ordered Sn0.5Si0.5C (P-4m2, no. 115) was studied in PBE0, where its calculated band gap equals 2.61 eV. Within HSE06, GeN4Si2 (P21/m, no. 11) is found to have a calculated band gap of 5.28 eV. Al3CoIr2 (P-3m1, no. 164) was studied in SCAN, where its calculated band gap equals 0.00 eV. Within HSE06, 3R-MoSSe (R3m, no. 160) is found to have a calculated band gap of 1.36 eV. When MoSSe (P3m1) is measured, the optical gap is 1.68 eV (film, 1 layer, photoluminescence). Cd2Zn2SiGeS8 (C2/m) was studied in PBEsol (remark: doubtful: the gap is so narrow that the bands may be crossed or inverted), where its calculated band gap equals 0.07 eV. LuNbO4 (Cmmm, no. 65) was studied in r2SCAN, where its calculated band gap equals 2.72 eV. defect chalcopyrite CdGa2Te4 was studied in MS2, where its calculated band gap equals 1.50 eV. The (110) surface of zinc-blende GaN (F-43m) (4.8 Å film) was studied in HSE06@PBE, where its calculated band gap equals 2.43 eV. Measurements on bulk GaN (zincblende, F-43m) find a band gap of 3.3 eV (0 K). Within PBE+D3, a sheet of SrFI (P4/nmm) (2 layers) is found to have a calculated band gap of 4.47 eV. Within SCAN, ordered CdSe0.25Te0.75 (Cm, no. 8) is found to have a calculated band gap of 0.74 eV. Within B3LYP, GaAl4As4Sb (R3m) is found to have a calculated band gap of 1.70 eV. Mg5PbSSe4Te (Cm, no. 8) was studied in GLLB-SC, where its calculated band gap equals 2.91 eV.